First-principles data

trigonal Ge₂Ga₂Se₅ (#164) / rVV10 / E_f -0.33 eV atom⁻¹
trigonal Hf₂Si₄C₃Ge₃ (#156) / rev-vdW-DF2 / E_f 0.18 eV atom⁻¹
trigonal Mo₂ZrN₃ (#164) / MACE-MPA-0 (machine-learned potential) / E_f -0.66 eV atom⁻¹
monoclinic MnFe₇ (#10) / DFT-PBE / E_f 0.02 eV atom⁻¹
PtSb2 (P-3m1) / LAK (remark: doubtful: it includes the strain energy of another functional's geometry) / E_f -0.30 eV atom⁻¹; vs experiment: PtSb2 (Pa-3): formation enthalpy -161 kJ/mol (at 298 K, by direct synthesis calorimetry)
ZnSnPAs (I212121) / DFT-PBEsol (remark: doubtful: it includes the strain energy of another functional's geometry) / E_f -0.11 eV atom⁻¹
orthorhombic FeCoNi (#38) / DFT-PBEsol / E_f 0.03 eV atom⁻¹
HfTiWN3 (P3m1) / DFT-PBE / E_f -1.05 eV atom⁻¹
hexagonal Er₁₀NiAl₃ (#194) / DFT-PBE / E_f -0.28 eV atom⁻¹
Ge2Si5C5 (Cm) / rVV10 / E_f 0.55 eV atom⁻¹
hexagonal Ga₂NP (#187) / DFT (LDA) / E_f 0.34 eV atom⁻¹
ScNbVMo (Pm) / PW91 (remark: doubtful: it includes the strain energy of another functional's geometry) / E_f 0.14 eV atom⁻¹
CuSbTe2 (Pnma) / DFT-r2SCAN (remark: doubtful: it includes the strain energy of another functional's geometry) / E_f -0.09 eV atom⁻¹
tetragonal LaYAl₂O₆ (#121) / DFT-PBE (remark: doubtful: it includes the strain energy of another functional's geometry) / E_f -3.25 eV atom⁻¹
hexagonal CsRb₂Co₂F₉ (#194) / PBE+U / E_f -2.62 eV atom⁻¹
trigonal BAl₃P₂As₂ (#156) / DFT-PBEsol / E_f -0.27 eV atom⁻¹
rhombohedral BiSb₃SeTe₅ (#160) / MACE-MPA-0+D3(BJ) (machine-learned potential) / E_f -0.20 eV atom⁻¹
orthorhombic CrVP₂ (#44) / DFT-PBEsol / E_f -0.73 eV atom⁻¹
SnGeSi6 (P3m1) / DFT-PBEsol (remark: doubtful: it includes the strain energy of another functional's geometry) / E_f 0.09 eV atom⁻¹
monoclinic InGaAl₂Se₆ (#8) / DFT-PBEsol / E_f -0.59 eV atom⁻¹
tetragonal BaSrHf₂O₆ (#123) / WC (remark: doubtful: it includes the strain energy of another functional's geometry) / E_f -3.58 eV atom⁻¹
orthorhombic Ba₃HfZr₂O₉ (#65) / DFT-PBE (remark: doubtful: it includes the strain energy of another functional's geometry) / E_f -3.33 eV atom⁻¹
YLaN2 (P4/mmm) / DFT-PBE / E_f -1.64 eV atom⁻¹
rhombohedral Sn₃TeSe₃S₂ (#146) / PET-OMAD-S (machine-learned potential) / E_f -0.32 eV atom⁻¹